formula & symmetry & case & functional & remark & computed band gap E$_{g}$ [eV] & experimental value \\
\hline
Pb$_{4}$As$_{2}$ClBr & #10 & - & HSE12s & - & 0.00 & - \\
CaOsRuO6 & P312 & - & HSE06 & doubtful & 1.42 & - \\
CdSiAsN & #24 & - & HISS & - & 0.00 & - \\
GaCuPdRu & #47 & - & HISS & - & 0.00 & - \\
BeHg2STe2 & P63mc & - & GGA-PBEsol & - & 0.00 & - \\
AlIrS & #31 & constrained to the IrGaS lattice & DD-r2SCANH & - & 1.10 & - \\
CoTi$_{3}$ & #194 & constrained to the Ti$_{3}$Ga lattice & LDA & - & 0.00 & unstrained CoTi3 (phase not stated): band gap = 0 eV (a metal, no gap) \\
TeSO$_{6}$ & #148 & - & GW (G0W0 from HSE06) & - & 3.80 & - \\
NbC & #189 & - & HSE06 & - & 0.00 & NbC (Fm-3m): band gap = 0 eV (a metal, no gap) \\
MgCuP & P4/nmm & - & GGA-PBEsol & doubtful: the gap is so narrow that the bands may be crossed or inverted & 0.09 & - \\
GaIn$_{4}$P$_{4}$As & #119 & at p = 2 GPa & mTASK & - & 1.79 & - \\
CdBa$_{2}$TeO$_{6}$ & #148 & +3.6% (0001) biaxial strain, out-of-plane dimension fixed & DD-RSH-CAM & - & 3.68 & unstrained CdBa2TeO6 (I4/m): band gap = 3.3 eV (powder, diffuse reflectance) \\